Compound  Symmetry  System  Method  Remark  Result  measured
ordered AlAs0.75Sb0.25  R3m  -  LDA  -  hole effective mass m_h* harmonically averaged over directions 0.246 m0  -
InYN2  R3m  -  GGA-PBEsol  -  softest optical mode frequency at q = 0 (negative if unstable) 80.98 1/cm  -
Ba3CoTa2O9  P-3m1  -  WC  -  net magnetic moment μ 0.20 μ_B/atom  saturation moment per atom = 0.1033 μB (hexagonal (trigonal) triple perovskite, powder, 2.1 K, magnetisation isotherm)
CrBr2  P4_2/mnm  -  rev-vdW-DF2  -  maximum site-projected spin moment 3.681 μB  -
Zr3Ag4Ge2  P-62m  -1% biaxial strain in the (0001) plane  GGA-PBE  -  (0001) out-of-plane strain 1.614 %  -
CrMnS2  P4/mmm  -  LDA  doubtful  average volume per atom 13.9 Å³ per atom  -
RbLaSn2O6  P4/mmm  -  HSE06@PBE  -  calculated band-gap energy 2.98 eV  -
WCoNiSi6  I4mm  at 6 GPa  GGA-PBEsol  -  average volume per atom 13.2 Å³ per atom  -